Computed values

Q: What does optB88-vdW give for ordered Cd<sub>0.5</sub>Zn<sub>0.5</sub>Te in No. 160 (-2% (0001) biaxial strain)?
A: The lowest optical phonon at the zone centre (negative if imaginary) is 30.28 cm⁻¹.

Q: What does SevenNet-0 (machine-learned potential) give for CdRhH<sub>6</sub> in No. 148 (remark: doubtful: it relaxed to a cell whose proportions differ from the given one's by over 8%)?
A: The lowest optical phonon at the zone centre (negative if imaginary) is -69.07 cm⁻¹.

Task: estimate the r²SCAN-L result for Mg4PdCu3 in P4/mmm.
Answer: calculated band gap 0.00 eV

Task: estimate the BEEF-vdW result for rock-salt ZnS in No. 225.
Answer: density of states within about 0.2 eV of the Fermi level 0.234 states/eV per atom and mean Fermi velocity 3.090 10⁵ m/s

Q: What does r2SCAN give for SnHg<sub>4</sub>S<sub>5</sub> in No. 156?
A: The density of states within about 0.4 eV of the Fermi level is 0.124 states/eV per atom.

Q: What does r2SCAN give for TiW<sub>2</sub>CrN<sub>4</sub> in No. 156 (P3m1-ordered, unlike-pair fraction 14%)?
A: The energy of formation is -0.71 eV per atom.

Task: estimate the r2SCAN result for Co3GaAl2 in I4/mmm (I4/mmm order with 56% unlike pairs).
Answer: reflectance at 589 nm 48.60 %, refractive index at 589 nm 2.677, extinction coefficient at 589 nm 2.704, refractive index at 193 nm 2.664 and extinction coefficient at 193 nm 2.054

Task: estimate the PBEsol result for Al3NiRu in P3m1 (remark: without LO-TO splitting).
Answer: top optical phonon 388 cm⁻¹

Task: estimate the PBEsol result for LaScO<sub>3</sub> in No. 167 (remark: without LO-TO splitting).
Answer: top optical phonon 690 cm⁻¹

Q: What does PBEsol+SOC give for V3Fe in Pm-3n?
A: The density of states within about 0.2 eV of the Fermi level is 0.816 states/eV per atom.

In experiments on unstrained SrRuO3 (Pnma), the volume is 12.08 Å³/atom (diffraction).
Q: What does r2SCAN give for SrRuO<sub>3</sub> in No. 140 (-1.2% (100) biaxial strain)?
A: The volume is 12.0 Å³ per atom.

Q: What does vdW-DF-cx give for Hf<sub>3</sub>Sn in No. 221?
A: The density of states within about 0.2 eV of the Fermi level is 0.935 states/eV per atom and the mean Fermi velocity is 3.127 10⁵ m/s.

Task: estimate the PBEsol result for Cu2Ni3Sn2 in C2/m (at 9 GPa).
Answer: volume 14.4 Å³ per atom

Task: estimate the rVV10 result for TiVMn<sub>2</sub>S<sub>8</sub> in No. 2 (P-1-ordered, unlike-pair fraction 67%).
Answer: density of states within about 0.4 eV of the Fermi level 0.492 states/eV per atom, spin polarisation near the Fermi level 16.89 % and largest spin moment on one atom 2.780 μB

Task: estimate the rVV10 result for C<sub>8</sub>H<sub>5</sub>BrN<sub>2</sub>O<sub>6</sub> in No. 2.
Answer: shear modulus (Hill average) 5.78 GPa, Young's modulus (Hill average) 15.28 GPa and Poisson's ratio (Hill average) 0.322

Task: estimate the revTPSS result for TiCr<sub>5</sub>Tl<sub>2</sub> in No. 115.
Answer: density of states within about 0.2 eV of the Fermi level 0.760 states/eV per atom

Q: What does r2SCAN give for Rh5RuAl6 in Cmmm?
A: The lattice constant a is 4.209 Å, the lattice constant b is 12.61 Å, the lattice constant c is 5.955 Å, the density is 8.168 g/cm³ and the mean distance to the nearest neighbour is 2.565 Å.

Experiment gives LuCoGa5 (P4/mmm) a = 4.146, c = 6.708 Å (HoCoGa5 type).
Task: estimate the r2SCAN result for LuCoGa<sub>5</sub> in No. 123.
Answer: lattice constant a 4.146 Å, lattice constant c 6.668 Å, density 8.439 g/cm³ and mean distance to the nearest neighbour 2.573 Å

Q: What does r2SCAN give for TaRhPtZn in I-4m2?
A: The lattice constant a is 3.988 Å, the lattice constant c is 7.487 Å, the density is 15.18 g/cm³ and the mean distance to the nearest neighbour is 2.735 Å.

Q: What does PET-OMat-S (machine-learned potential) give for InB<sub>6</sub>As<sub>7</sub> in No. 146 (remark: without LO-TO splitting)?
A: The top optical phonon is 638 cm⁻¹.

Task: estimate the r²SCAN+rVV10 result for SnMo3S2Te6 in P3m1.
Answer: density of states within about 0.4 eV of the Fermi level 0.240 states/eV per atom

Q: What does PBEsol give for Mn<sub>2</sub>Al<sub>2</sub>Si in No. 164?
A: The energy of formation is -0.25 eV per atom.

Task: estimate the LDA+SOC result for a two-dimensional (2D) nanosheet of ordered W<sub>0.5</sub>Mo<sub>0.5</sub>O<sub>3</sub> (under an in-plane biaxial strain of +0.8%).
Answer: calculated band gap 1.58 eV

Measurements on Na2Ge4O9 (P-3c1) find a volume of 11.96 Å³/atom (295 K, diffraction).
Q: What does r2SCAN give for Na<sub>2</sub>Ge<sub>4</sub>O<sub>9</sub> in No. 29?
A: The volume is 12.2 Å³ per atom.

Q: What does TM give for Fe<sub>5</sub>Pt<sub>4</sub> in No. 139 (FM state)?
A: The density of states within about 0.4 eV of the Fermi level is 0.902 states/eV per atom, the spin polarisation near the Fermi level is -45.44 % and the largest spin moment on one atom is 2.850 μB.

Q: What does PBEsol+DMFT give for TiZrCN in No. 99?
A: The largest lasting moment of a d shell in the paramagnet is 0.074 μB, the largest instantaneous moment of a d shell is 1.493 μB and the mass enhancement of the quasiparticles is 1.105.

Experimentally, unstrained TaPd3 (I4/mmm) has a volume of 15.01 Å³/atom (diffraction).
Q: What does SevenNet-l3i5 (machine-learned potential) give for D022 TaPd<sub>3</sub> in No. 139 (uniaxial strain ∥ [100]: +0.8%)?
A: The volume is 15.7 Å³ per atom.

Task: estimate the r2SCAN result for Cs2WO3 in P-62c.
Answer: energy of formation -1.96 eV per atom

Task: estimate the TASK result for Be<sub>2</sub>GeSiSb<sub>4</sub> in No. 82.
Answer: calculated band gap 0.48 eV

Task: estimate the PET-OMat-S (machine-learned potential) result for SnPSe in No. 71.
Answer: energy of formation 0.02 eV per atom

When CaSc2O4 (Pnma) is measured, the volume is 11.80 Å³/atom (diffraction).
Q: What does PBEsol give for CaSc<sub>2</sub>O<sub>4</sub> in No. 227?
A: The volume is 13.1 Å³ per atom.

Q: What does r2SCAN give for In<sub>7</sub>N<sub>2</sub>PAs<sub>4</sub> in No. 44?
A: The longest distance from As to its first shell of neighbours is 2.606 Å.